Ba₂FeMoO₆ (barium iron molybdenum oxide) in P4/mmm; r²SCAN (remark: doubtful); density of states within about 0.2 eV of the Fermi level 0.184 states/eV per atom; spin polarisation near the Fermi level -99.31 %; largest spin moment on one atom 3.988 μB [measured: Ba2FeMoO6 (Fm-3m): ordered moment 4.1 μB (for Fe, 10 K, neutron powder diffraction)]
SrSnSe₂ (strontium tin selenide) in P4/mmm; r²SCAN; volume 29.2 Å³ per atom
ZnIn₂GeO₆ in R3, uniaxial [0001] strain of -2.4%; HSE06; computed smallest direct gap 3.443 eV; energy relative to the unstrained cell 4.004 meV/atom; uniaxial stress, positive in tension -4.449 GPa
C₁₄H₂₄Si₂ in C2/m; PET-OMAD-S+D3(BJ) (machine-learned potential); energy of formation -0.10 eV per atom
Ag₂HgGeSe₃Te in Cm; PBEsol; energy of formation -0.15 eV per atom
Rh-Ru compound Rh₃Ru₅ in P2/m, external pressure of 4 GPa; r²SCAN; lattice constant a 4.636 Å; lattice constant b 2.666 Å; lattice constant c 8.860 Å; density 12.54 g/cm³; mean distance to the nearest neighbour 2.659 Å; shortest distance from Ru to its first shell of neighbours 2.652 Å
Cr-Zn compound CrZn in P4/nmm, moments alternating up-down-up-down; HSE06; largest spin moment on one atom 1.344 μB
CaTa₂O₆ (calcium tantalum oxide) in C2/m; r²SCAN; volume 13.8 Å³ per atom [measured: CaTa2O6 (Pnma): volume 12.41 Å³/atom (diffraction)]